With MACE-MPA-0 (machine-learned potential), we obtain for ordered Sc0.5Al0.5Ti2N in No. 187 a formation energy of -1.05 eV per atom.
Calculations on ordered Zr0.5Ti0.5Si0.5Ge0.5 in No. 47 with PET-OMAD-S (machine-learned potential) yield a cell volume per atom of 16.5 Å³/atom.
With PBE, we obtain for Co2Ge in Pnma (-2.25% uniaxial strain along [100]) an electronic DOS in a window of about ±0.4 eV centered on the Fermi energy of 1.020 states/eV per atom, a near-EF spin polarization of -27.03 %, a maximum spin magnetic moment on a single atom of 0.757 Bohr magnetons, an E_strained − E_unstrained of 4.331 meV per atom and a tension-positive uniaxial stress of -5.409 GPa.
With r2SCAN, we obtain for ordered In0.5Al0.5As0.5Sb0.5 in No. 6 ([100] axis strained uniaxially by +1.5%) an a-axis length of 7.622 Å, a b lattice parameter of 4.308 Å, a cell length c of 7.529 Å, a density of 4.844 g cm⁻³, an average distance from each atom to its closest neighbor of 2.586 Å and a shortest As nearest-neighbour distance of 2.477 Å.
Calculations on NaYF2I2 in No. 160 with PBE+D3(BJ) yield an a-axis length of 4.148 Å, a cell length c of 30.97 Å, a density of 4.358 g cm⁻³ and an average distance from each atom to its closest neighbor of 2.566 Å.
Calculations on InAs (under +1.8% shear between [001] and [110]) with CHGNet 0.3.0 (machine-learned potential) yield an E_strained − E_unstrained of 0.300 meV per atom and a shear stress τ of 0.151 GPa.
With PBEsol, we obtain for AuSn in No. 194 (in the PtSn lattice) an electronic DOS in a window of about ±0.2 eV centered on the Fermi energy of 0.306 states/eV per atom, an average Fermi velocity of 11.03 10⁵ m/s, a direction-averaged Drude plasma frequency of 7.626 eV, an intraband plasma frequency ωp (E ∥ ab) of 7.825 eV, a c-axis unscreened plasma energy of 7.210 eV and a ρ × λ (directional average) of 10.39 10⁻¹⁶ Ω m².
Calculations on Ga2NP in No. 156 with LDA yield an electronic DOS in a window of about ±0.2 eV centered on the Fermi energy of 0.091 states/eV per atom.
With PBEsol, we obtain for Zr4GeAs7 in No. 6 a formation energy of -0.90 eV per atom.
With LDA, we obtain for LiC in No. 71 (under biaxial strain of -0.75% in the (100) plane) a directionally averaged hole effective mass (harmonic mean) of 1.768 m_e, an E_strained − E_unstrained of 0.623 meV per atom and an average of the two in-plane principal stresses (tension taken as positive) of -1.159 GPa.
Calculations on CsRbSn2Br6 in P4/mmm (+1% biaxial strain in the (100) plane) with PET-OMat-S+D3(BJ) (machine-learned potential) yield an E_strained − E_unstrained of 1.300 meV per atom and an average of the two in-plane principal stresses (tension taken as positive) of 0.521 GPa.
Calculations on HfSn3O8 in Pm (-1.6% uniaxial strain along [100]) with vdW-DF-cx yield a theoretical lowest direct bandgap of 2.153 eV.
With PET-MAD-S 1.6+D3(BJ) (machine-learned potential), we obtain for Sb2Te3 in No. 166 (biaxially strained by +3% in the (0001) plane, cell otherwise fixed) (remark: without LO-TO splitting) a maximum zone-center phonon frequency (no LO-TO splitting) of 169 cm⁻¹. In experiments on unstrained Sb2Te3 (rhombohedral, R-3m), the highest zone-centre phonon is 165 cm⁻¹ (Raman spectroscopy).
With PBEsol, we obtain for PdPtCo2O4 in No. 12 (biaxially strained by +3% in the (100) plane, cell otherwise fixed) an electronic DOS in a window of about ±0.2 eV centered on the Fermi energy of 0.217 states/eV per atom and an average of the two in-plane principal stresses (tension taken as positive) of 13.05 GPa.
Calculations on Al3SbAs2 in P3m1 with PBEsol (remark: doubtful) yield a cell volume per atom of 25.0 Å³/atom.
Calculations on NbTi3C4 in No. 166 (under biaxial strain of -1% in the (0001) plane) with MACE-MPA-0 (machine-learned potential) yield a cell volume per atom of 10.3 Å³/atom.
Calculations on RuTiCN in No. 186 (P = 2 GPa) with r2SCAN yield a volumetric strain of -1.399 %.
Calculations on ScPb2SbO6 in No. 123 (P4/mmm configuration, 33% heteroatomic pairs) with PBEsol (remark: doubtful: it includes the strain energy of another functional's geometry) yield a configurational energy (Fm-3m ordering taken as zero) of 66.92 meV per atom.
Calculations on GaAs (under +4.5% shear between [110] and [001]) with PBE+D3 yield an E_strained − E_unstrained of 7.745 meV per atom and a shear stress τ of 2.325 GPa.
Calculations on KY2CuS4 in No. 63 with HSE06 yield a theoretical lowest direct bandgap of 2.031 eV.
With GFN1-xTB (tight binding), we obtain for cubic AlP (under biaxial strain of +1.6% in the (001) plane) an E_strained − E_unstrained of 3.240 meV per atom and an average of the two in-plane principal stresses (tension taken as positive) of 1.471 GPa.
Calculations on Hf2Ti2CN3 in No. 160 (under biaxial strain of +2% in the (0001) plane) with LDA yield an electronic DOS in a window of about ±0.2 eV centered on the Fermi energy of 0.349 states/eV per atom, an E_strained − E_unstrained of 14.85 meV per atom and an average of the two in-plane principal stresses (tension taken as positive) of 10.93 GPa.
Calculations on Ti3Co3Si2Ge in No. 174 with PBEsol yield an electronic DOS in a window of about ±0.2 eV centered on the Fermi energy of 0.780 states/eV per atom and a maximum spin magnetic moment on a single atom of 0.000 Bohr magnetons.
Calculations on orthorhombic ZnSiN2 in Pna21 (-0.75% uniaxial strain along [100]) with MACE-MPA-0+D3(BJ) (machine-learned potential) yield a cell volume per atom of 10.4 Å³/atom.